Calculated properties

[DFT (PBE)] hcp platinum: atomic volume = 15.7 Å³ per atom; vs observed: Pt (Fm-3m): volume 15.08 Å³/atom (diffraction)
[PBE+U] Ba2La2Cr4O11 [Cmmm]: atomic volume = 13.2 Å³ per atom
[GFN1-xTB (tight binding)] CSi3 [P3m1]: atomic volume = 16.3 Å³ per atom
[DFT (PBEsol)] Ta5Nb2Ru7 [P4/mmm], biaxially strained by +4.5% in the (001) plane: atomic volume = 15.4 Å³ per atom
[SevenNet-l3i5 (machine-learned potential)] Ni6As2P [P-6], biaxially strained by +2.25% in the (0001) plane: atomic volume = 12.0 Å³ per atom
[rigid-ion Morse (force field)] Zr3TiO8 [I-42m]: atomic volume = 11.2 Å³ per atom
[DFT (PBE)] MgCo6As3P [P-6m2]: atomic volume = 12.5 Å³ per atom
[vdW-DF-C09] TaSnPt2Te8 [P2/m]: atomic volume = 27.6 Å³ per atom
[MACE-MPA-0 (machine-learned potential)] Sn3Ge4Si3 [Cm], biaxially strained by -3% in the (001) plane: atomic volume = 24.7 Å³ per atom
[PET-OMat-S (machine-learned potential)] rock-salt hafnium nitride, biaxially strained by -0.8% in the (001) plane: atomic volume = 11.5 Å³ per atom; vs observed: unstrained HfN (Fm-3m): volume 11.53 Å³/atom (diffraction)
[SevenNet-0 (machine-learned potential)] scandium aluminate [R3c], biaxially strained by -1.5% in the (0001) plane: atomic volume = 9.9 Å³ per atom; vs observed: unstrained ScAlO3 (Pnma): volume 9.30 Å³/atom (283 K, diffraction)
[DFT-LDA] boron phosphide [Fmm2]: atomic volume = 15.9 Å³ per atom; vs observed: BP (F-43m): volume 11.68 Å³/atom (diffraction)